crystal & symmetry & case & method & result & measured \\
\hline
tetragonal Nb2RuH2 & I4/mmm, no. 139 & temperature: 300 & self-consistent phonons (a learned potential corrected by PBEsol, on DFT's structure as the potential relaxed it when warm) & static ω_min in the superlattice (300 K, SCPH, PBEsol-corrected MLIP) 21 cm-1; static frequency of the softest cell-doubling phonon at 300 K (SCPH, PBEsol-corrected potential) 58 cm-1; static SCPH frequency of the lowest Γ-point optical mode at 300 K with a PBEsol-corrected potential 130 cm-1; anharmonicity score σ^A at T = 300 K from SCPH using an ML potential corrected to PBEsol 0.47; volume per atom at 300 K (SCPH, PBEsol-corrected ML potential) 10.64 Å³/atom; F_vib(300 K) from SCPH with a PBEsol-corrected MLIP 47.8 meV atom⁻¹ & - \\
PbLaO2Cl & Cmcm & temperature: 300 & self-consistent phonons (a learned potential corrected by PBEsol, on DFT's structure as the potential relaxed it when warm) & static ω_min in the superlattice (300 K, SCPH, PBEsol-corrected MLIP) 9 cm-1; static frequency of the softest cell-doubling phonon at 300 K (SCPH, PBEsol-corrected potential) 10 cm-1; static SCPH frequency of the lowest Γ-point optical mode at 300 K with a PBEsol-corrected potential 74 cm-1; anharmonicity score σ^A at T = 300 K from SCPH using an ML potential corrected to PBEsol 0.25; volume per atom at 300 K (SCPH, PBEsol-corrected ML potential) 20.02 Å³/atom; F_vib(300 K) from SCPH with a PBEsol-corrected MLIP -14.3 meV atom⁻¹ & - \\
rhombohedral KBiF4 & R-3m, no. 166 & temperature: 300 & self-consistent phonons (a learned potential corrected by PBEsol, on DFT's structure as the potential relaxed it when warm) & static ω_min in the superlattice (300 K, SCPH, PBEsol-corrected MLIP) 29 cm-1; static frequency of the softest cell-doubling phonon at 300 K (SCPH, PBEsol-corrected potential) 29 cm-1; static SCPH frequency of the lowest Γ-point optical mode at 300 K with a PBEsol-corrected potential 68 cm-1; static frequency of the lowest zone-center optical phonon, if polar, at 300 K (SCPH, PBEsol-corrected potential) 68 cm-1; anharmonicity metric σ_A (SCPH, T = 300 K, relaxed with an MLFF corrected to the PBEsol level) 0.37; volume per atom at 300 K (SCPH, PBEsol-corrected ML potential) 17.56 Å³/atom & - \\
monoclinic Li3BN2 & C2/m, no. 12 & temperature: 300 & self-consistent phonons (a learned potential corrected by PBEsol, on DFT's structure as the potential relaxed it when warm) & static ω_min in the superlattice (300 K, SCPH, PBEsol-corrected MLIP) 58 cm-1; static frequency of the softest cell-doubling phonon at 300 K (SCPH, PBEsol-corrected potential) 65 cm-1; static SCPH frequency of the lowest Γ-point optical mode at 300 K with a PBEsol-corrected potential 136 cm-1; static frequency of the lowest zone-center optical phonon, if polar, at 300 K (SCPH, PBEsol-corrected potential) 136 cm-1; anharmonicity score σ^A at T = 300 K from SCPH using an ML potential corrected to PBEsol 0.24; volume per atom at 300 K (SCPH, PBEsol-corrected ML potential) 9.38 Å³/atom & Li3BN2 (P42/mnm): volume 9.45 Å³/atom (diffraction) \\